Simulation summary

Formula	Symmetry	measured	Method	Result
rhombohedral indium fluoride InF3	R-3c	formation enthalpy = -1189.9 kJ/mol (298 K)	r²SCAN+rVV10	formation enthalpy -2.84 eV atom⁻¹
AlH3	R-3c	optical gap = 3.72 eV (powder, UV-vis diffuse reflectance absorption edge)	hybrid DFT (HSE06)	calculated E_gap 3.46 eV
Ti3O5	C2/m	density = 4.24 g/cm³ (monoclinic, theoretical density), cohesive energy = 6.5978 eV per atom (monoclinic, 0 K)	DFT (r2SCAN)	crystal density 4.35 g/cm^3; E_hull (compound itself excluded from the hull) 18 meV per atom; cohesion energy 6.75 eV atom⁻¹; electronic density of states at the Fermi level N(EF) 0.20 per eV per atom
orthorhombic CsAgCuTaTe4	Ama2	-	DFT (r2SCAN)	crystal density 5.85 g/cm^3; E_hull (compound itself excluded from the hull) 0 meV per atom